Formula, Symmetry, Theory, Result, experiment
CaLaZn4, No. 44, r2SCAN+rVV10, elongation of the equilibrium shape 1.16; flatness of the equilibrium shape 1.082; share of the equilibrium shape on its main form of face 37 %; mean surface energy of the equilibrium shape 1.05 J/m²; formation energy of a 5 nm particle -0.170 eV per atom; sphericity of the equilibrium shape 0.93, -
inverse spinel nickel aluminate, No. 74, HSE06, formation energy -2.68 eV per atom, "NiAl2O4 (Fd-3m): formation enthalpy = -1921 kJ/mol (298 K, Kubaschewski's thermochemical tables)"